Simulation summary

When CdInAlTe<sub>4</sub> (I-4) (fixed ZnInAlTe<sub>4</sub> cell) is calculated with DFT-HSE06, the calculated minimum direct band gap is 2.068 eV. When BaHgSe<sub>2</sub> (Amm2) ([100] axis strained uniaxially by +1%) is calculated with r2SCAN+D3(BJ)+SOC, the calculated minimum direct band gap is 1.574 eV. Experiment gives unstrained BaHgSe2 (Pmc21) a band gap of 1.56 eV (optical diffuse reflectance spectroscopy).